| formula | symmetry | system | theory | result | experiment |
|---|---|---|---|---|---|
| kyawthuite (BiSbO4) | - | (111) surface | DFT-r2SCAN | surface energy 0.93 J/m2 | - |
| YBiO3 | R3c | - | HSE06 with spin-orbit coupling | share of the conduction edge's spins on one axis in HSE06 97 %; spin splitting at the conduction edge in HSE06 314 meV; band gap with spin-orbit coupling in HSE06 3.85 eV; spin splitting at the valence edge in HSE06 0.000 meV; linear coefficient of the conduction edge's spin splitting in HSE06 1.22 eV Å; overall share of the conduction edge's spins on one axis in HSE06 97 % | YBiO3 (defective fluorite-type cubic, Fm-3m): smallest direct gap = 3.6 eV (film, spectroscopic ellipsometry and optical transmission) |
| CuZnO2 | I4/mcm | temperature: 300 | Boltzmann equation in PET-OMat, on a structure that the potential relaxed and DFT didn't | mean lattice thermal conductivity at 300 K by the Boltzmann equation in a learned potential 11.65 W/(m K); lattice thermal conductivity in its best direction at 300 K by the Boltzmann equation in a learned potential 12.07 W/(m K); lattice thermal conductivity in its worst direction at 300 K by the Boltzmann equation in a learned potential 11.44 W/(m K); ratio of the best direction's lattice thermal conductivity to the worst's at 300 K by the Boltzmann equation in a learned potential 1.06; mean lattice thermal conductivity with one isotope of each element at 300 K by the Boltzmann equation in a learned potential 11.97 W/(m K); mean width of the phonons, as a share of their frequency, at 300 K by the Boltzmann equation in a learned potential 2.24 % | - |
| CeTiO4 | I4_1/amd | - | r2SCAN+U | volume 14.1 Å³/atom | - |